Simulation summary

NiSc$_{3}$Zn$_{2}$ (space group P4/mmm) by MACE-MPA-0 (machine-learned potential) → polycrystalline shear modulus in the Voigt-Reuss-Hill approximation 44.97 GPa, modulus of elasticity (Hill average) 113.1 GPa, elastic constant C$_{11}$ 119.4 GPa, elastic constant C$_{12}$ 52.89 GPa, elastic constant C$_{13}$ 56.49 GPa, elastic constant C$_{33}$ 129.8 GPa
Al$_{6}$CuNiTi$_{4}$ (space group P$\bar{3}$m1) by EAM (force field) (remark: doubtful: it relaxed to a cell whose proportions differ from the given one's by over 8%) → polycrystalline shear modulus in the Voigt-Reuss-Hill approximation 22.99 GPa, modulus of elasticity (Hill average) 63.01 GPa, maximum zone-centre vibrational frequency of the computational cell 428.1 cm⁻¹, excess enthalpy over a mechanical mixture of P63/mmc Ti$_{2}$NiAl$_{3}$ and P63/mmc Ti$_{2}$CuAl$_{3}$ 0.048 meV/atom, Poisson's ratio (Voigt–Reuss–Hill average) 0.370, longitudinal wave velocity of the polycrystalline aggregate 5.212 km s⁻¹
F$_{6}$SrZn$_{2}$ (space group C2/m) by DFT (PBEsol) → polycrystalline shear modulus in the Voigt-Reuss-Hill approximation 22.58 GPa, modulus of elasticity (Hill average) 60.40 GPa, Poisson's ratio (Voigt–Reuss–Hill average) 0.338, longitudinal wave velocity of the polycrystalline aggregate 4.686 km s⁻¹, v$_{t}$ (polycrystal) 2.320 km s⁻¹
ordered PbS$_{0.6}$Te$_{0.4}$ (space group R$\bar{3}$m) by MACE-MPA-0 (machine-learned potential) → polycrystalline shear modulus in the Voigt-Reuss-Hill approximation 21.92 GPa, modulus of elasticity (Hill average) 56.25 GPa, elastic constant C$_{11}$ 71.27 GPa, elastic constant C$_{12}$ 25.49 GPa, elastic constant C$_{13}$ 34.00 GPa, elastic constant C$_{33}$ 59.83 GPa
Al$_{2}$BaO$_{4}$ (space group Ama2) by DFT (PBEsol) → polycrystalline shear modulus in the Voigt-Reuss-Hill approximation 41.83 GPa, modulus of elasticity (Hill average) 108.3 GPa, Poisson's ratio (Voigt–Reuss–Hill average) 0.295, longitudinal wave velocity of the polycrystalline aggregate 5.910 km s⁻¹, v$_{t}$ (polycrystal) 3.188 km s⁻¹, θ$_{D}$^el 432.3 K [experiment: Al2BaO4 (P63): Debye temperature = 428 K (polycrystal, calorimetric, relaxation calorimetry)]
AlMo (space group P4/nmm) by SevenNet-l3i5 (machine-learned potential) → polycrystalline shear modulus in the Voigt-Reuss-Hill approximation 48.00 GPa, modulus of elasticity (Hill average) 130.9 GPa, elastic constant C$_{11}$ 213.4 GPa, elastic constant C$_{12}$ 156.6 GPa, elastic constant C$_{13}$ 126.9 GPa, elastic constant C$_{33}$ 195.9 GPa
Cd4HgTe5 (space group Cm) by Stillinger-Weber (force field) → polycrystalline shear modulus in the Voigt-Reuss-Hill approximation 18.74 GPa, modulus of elasticity (Hill average) 49.02 GPa, Poisson's ratio (Voigt–Reuss–Hill average) 0.308, longitudinal wave velocity of the polycrystalline aggregate 3.273 km s⁻¹, v$_{t}$ (polycrystal) 1.724 km s⁻¹, θ$_{D}$^el 177.3 K
MgS (space group P4$_{2}$/mnm) by HSE06 hybrid DFT → polycrystalline shear modulus in the Voigt-Reuss-Hill approximation 14.63 GPa, modulus of elasticity (Hill average) 40.30 GPa, elastic constant C$_{11}$ 58.88 GPa, elastic constant C$_{12}$ 48.77 GPa, elastic constant C$_{13}$ 47.65 GPa, elastic constant C$_{33}$ 99.54 GPa
B$_{3}$Fe$_{2}$Ru (space group R32) by PET-OMat-S (machine-learned potential) → polycrystalline shear modulus in the Voigt-Reuss-Hill approximation 157.1 GPa, modulus of elasticity (Hill average) 399.8 GPa, maximum zone-centre vibrational frequency of the computational cell 640.2 cm⁻¹, excess enthalpy over a mechanical mixture of P$\bar{6}$m2 RuB and P$\bar{6}$m2 FeB 39.66 meV/atom, Poisson's ratio (Voigt–Reuss–Hill average) 0.272, longitudinal wave velocity of the polycrystalline aggregate 8.092 km s⁻¹
O$_{12}$TeW$_{3}$ (space group R$\bar{3}$) by MACE-MPA-0 (machine-learned potential) → polycrystalline shear modulus in the Voigt-Reuss-Hill approximation 80.36 GPa, modulus of elasticity (Hill average) 158.8 GPa, maximum zone-centre vibrational frequency of the computational cell 978.9 cm⁻¹, excess enthalpy over a mechanical mixture of R$\bar{3}$c TeO$_{3}$ and R$\bar{3}$c WO$_{3}$ 3.398 meV/atom, Poisson's ratio (Voigt–Reuss–Hill average) -0.012, longitudinal wave velocity of the polycrystalline aggregate 4.831 km s⁻¹
Y2TaNbN4O2 (space group Pm) by MACE-MPA-0 (machine-learned potential) → polycrystalline shear modulus in the Voigt-Reuss-Hill approximation 46.47 GPa, modulus of elasticity (Hill average) 123.0 GPa, maximum zone-centre vibrational frequency of the computational cell 703.3 cm⁻¹, excess enthalpy over a mechanical mixture of Pmc21 YNbN$_{2}$O and Pmc21 YTaN$_{2}$O 2.068 meV/atom, Poisson's ratio (Voigt–Reuss–Hill average) 0.323, longitudinal wave velocity of the polycrystalline aggregate 5.156 km s⁻¹
Pd$_{8}$W (space group I4/mmm) by EAM (force field) → polycrystalline shear modulus in the Voigt-Reuss-Hill approximation 39.02 GPa, modulus of elasticity (Hill average) 108.6 GPa, elastic constant C$_{11}$ 247.8 GPa, elastic constant C$_{12}$ 109.0 GPa, elastic constant C$_{13}$ 150.3 GPa, elastic constant C$_{33}$ 187.8 GPa
Al$_{3}$GaH$_{4}$Na$_{4}$P$_{4}$ (space group Cm) by PET-MAD-S 1.6+D3(BJ) (machine-learned potential) → polycrystalline shear modulus in the Voigt-Reuss-Hill approximation 31.64 GPa, modulus of elasticity (Hill average) 76.46 GPa, maximum zone-centre vibrational frequency of the computational cell 1662 cm⁻¹, excess enthalpy over a mechanical mixture of P63mc NaAlPH and P63mc NaGaPH 0.809 meV/atom, Poisson's ratio (Voigt–Reuss–Hill average) 0.208, longitudinal wave velocity of the polycrystalline aggregate 6.133 km s⁻¹
Al$_{3}$As$_{4}$Ga$_{2}$P (space group R3m) by PET-MAD-S 1.6 (machine-learned potential) → polycrystalline shear modulus in the Voigt-Reuss-Hill approximation 41.39 GPa, modulus of elasticity (Hill average) 103.4 GPa, elastic constant C$_{11}$ 131.4 GPa, elastic constant C$_{12}$ 40.93 GPa, elastic constant C$_{13}$ 32.69 GPa, elastic constant C$_{33}$ 141.4 GPa
Cs$_{4}$Mg$_{2}$SiSn (space group Amm2) by HSE06 hybrid DFT → polycrystalline shear modulus in the Voigt-Reuss-Hill approximation 5.02 GPa, modulus of elasticity (Hill average) 13.15 GPa, excess enthalpy over a mechanical mixture of Cmcm Cs$_{2}$MgSi and Cmcm Cs$_{2}$MgSn 0.334 meV/atom, Poisson's ratio (Voigt–Reuss–Hill average) 0.310, longitudinal wave velocity of the polycrystalline aggregate 2.343 km s⁻¹, v$_{t}$ (polycrystal) 1.230 km s⁻¹
Sr2AuIn3 (space group Cm) by PET-OMat-S (machine-learned potential) → polycrystalline shear modulus in the Voigt-Reuss-Hill approximation 18.92 GPa, modulus of elasticity (Hill average) 48.92 GPa, Poisson's ratio (Voigt–Reuss–Hill average) 0.293, longitudinal wave velocity of the polycrystalline aggregate 3.070 km s⁻¹, v$_{t}$ (polycrystal) 1.661 km s⁻¹, θ$_{D}$^el 179.8 K
Sn4Si3Ge (space group P3m1) by MACE-MPA-0 (machine-learned potential) → polycrystalline shear modulus in the Voigt-Reuss-Hill approximation 21.55 GPa, modulus of elasticity (Hill average) 57.27 GPa, maximum zone-centre vibrational frequency of the computational cell 385.7 cm⁻¹, excess enthalpy over a mechanical mixture of P63/mmc SnGe and P63/mmc SnSi 3.384 meV/atom, Poisson's ratio (Voigt–Reuss–Hill average) 0.329, calculated Vickers hardness (empirical relation) 3.254 GPa
W5Ta2Mo2 (space group Immm) by MACE-MPA-0 (machine-learned potential) → polycrystalline shear modulus in the Voigt-Reuss-Hill approximation 132.2 GPa, modulus of elasticity (Hill average) 350.8 GPa, maximum zone-centre vibrational frequency of the computational cell 239.0 cm⁻¹, excess enthalpy over a mechanical mixture of I4/mmm W$_{5}$Mo$_{4}$ and I4/mmm W$_{5}$Ta$_{4}$ -65.85 meV/atom, Poisson's ratio (Voigt–Reuss–Hill average) 0.327, longitudinal wave velocity of the polycrystalline aggregate 5.568 km s⁻¹
scheelite-type GeO$_{4}$Zr by r2SCAN meta-GGA → polycrystalline shear modulus in the Voigt-Reuss-Hill approximation 98.05 GPa, modulus of elasticity (Hill average) 257.3 GPa, elastic constant C$_{11}$ 420.8 GPa, elastic constant C$_{12}$ 179.7 GPa, elastic constant C$_{13}$ 140.1 GPa, elastic constant C$_{33}$ 320.9 GPa
YGaCl4 (space group C2/m) by r2SCAN+rVV10 → polycrystalline shear modulus in the Voigt-Reuss-Hill approximation 7.60 GPa, modulus of elasticity (Hill average) 19.62 GPa, Poisson's ratio (Voigt–Reuss–Hill average) 0.291
AlAs$_{3}$Ga$_{4}$InN$_{3}$ (space group P3) by PET-OMAD-S (machine-learned potential) → polycrystalline shear modulus in the Voigt-Reuss-Hill approximation 38.76 GPa, modulus of elasticity (Hill average) 102.5 GPa, maximum zone-centre vibrational frequency of the computational cell 545.8 cm⁻¹, excess enthalpy over a mechanical mixture of P31m Ga$_{5}$AlN$_{3}$As$_{3}$ and P31m In$_{5}$AlN$_{3}$As$_{3}$ -67.40 meV/atom, Poisson's ratio (Voigt–Reuss–Hill average) 0.322, calculated Vickers hardness (empirical relation) 5.853 GPa
Cu2SiSe3 (space group Cmc21) by MACE-MPA-0 (machine-learned potential) → polycrystalline shear modulus in the Voigt-Reuss-Hill approximation 22.85 GPa, modulus of elasticity (Hill average) 60.81 GPa, Poisson's ratio (Voigt–Reuss–Hill average) 0.330, longitudinal wave velocity of the polycrystalline aggregate 4.210 km s⁻¹, v$_{t}$ (polycrystal) 2.119 km s⁻¹, θ$_{D}$^el 255.1 K
InMg$_{3}$Zn (space group C2/m) by PET-OMat-S (machine-learned potential) → polycrystalline shear modulus in the Voigt-Reuss-Hill approximation 13.41 GPa, modulus of elasticity (Hill average) 36.20 GPa, Poisson's ratio (Voigt–Reuss–Hill average) 0.350, longitudinal wave velocity of the polycrystalline aggregate 3.835 km s⁻¹, v$_{t}$ (polycrystal) 1.843 km s⁻¹, θ$_{D}$^el 222.6 K
AlNi$_{3}$Ta$_{2}$ (space group P6$_{3}$/mmc) by MACE-MPA-0 (machine-learned potential) → polycrystalline shear modulus in the Voigt-Reuss-Hill approximation 91.00 GPa, modulus of elasticity (Hill average) 234.9 GPa, elastic constant C$_{11}$ 338.5 GPa, elastic constant C$_{12}$ 111.9 GPa, elastic constant C$_{13}$ 121.3 GPa, elastic constant C$_{33}$ 296.9 GPa